Simulation summary

At the r2SCANh level, NaTl<sub>7</sub>U<sub>2</sub>O<sub>10</sub> (P1, triclinic) shows an atomic volume of 19.4 Å3/atom.

At the DFT-r2SCAN level, LiAlO<sub>2</sub> (Pmmn, orthorhombic) shows an atomic volume of 8.0 Å3/atom. Experimentally, LiAlO2 (P41212) has a volume of 10.43 Å³/atom (345 K, diffraction).

According to r2SCAN+rVV10, TiNF (P4/mmm, tetragonal) has an atomic volume of 10.7 Å3/atom.

According to r2SCAN+rVV10, Ba<sub>3</sub>Ag<sub>2</sub>O<sub>2</sub> (Pnma, orthorhombic) has an atomic volume of 30.6 Å3/atom.

According to DFT-r2SCAN, Bi3Co3O11 (Pn-3) has an atomic volume of 10.6 Å3/atom.

At the DFT-r2SCAN level, Na<sub>3</sub>PO<sub>4</sub> (P-43n, cubic) shows an atomic volume of 12.8 Å3/atom.

At the DFT-r2SCAN level, PtGe<sub>2</sub> (Cmce, orthorhombic) shows an atomic volume of 17.4 Å3/atom. As measured, PtGe2 (Pnnm) has a volume of 17.39 Å³/atom (diffraction).

According to DFT-HSE06, Hg8Cd7PtO16 (P21/c) has an atomic volume of 16.5 Å3/atom.

According to DFT-r2SCAN, Ni<sub>2</sub>PtTe<sub>2</sub> (P2<sub>1</sub>/m, monoclinic) has an atomic volume of 18.8 Å3/atom.

At the r2SCAN+rVV10 level, RbIr<sub>4</sub>Al<sub>3</sub>Sb (P4/nmm, tetragonal) shows an atomic volume of 18.2 Å3/atom.

At the PBE0 level, LiCaLaWO<sub>6</sub> (Pc, monoclinic) shows an atomic volume of 12.2 Å3/atom.

According to r2SCAN+rVV10, CsKAgTeBr (Cmc2<sub>1</sub>, orthorhombic) has an atomic volume of 37.1 Å3/atom.

According to HSEsol, β-HgS (F-43m, cubic) has an atomic volume of 25.0 Å3/atom. In the lab, HgS (F-43m) shows a volume of 25.05 Å³/atom (diffraction).

According to DFT-r2SCAN, ThC (P6<sub>3</sub>/mmc, hexagonal) has an atomic volume of 19.2 Å3/atom. In the lab, ThC (Fm-3m) shows a volume of 24.46 Å³/atom (diffraction).

According to DFT-r2SCAN, KHf2TiN4 (Pm) has an atomic volume of 12.6 Å3/atom.

At the DFT-r2SCAN level, B<sub>3</sub>As<sub>2</sub>P (Cc, monoclinic) shows an atomic volume of 13.0 Å3/atom.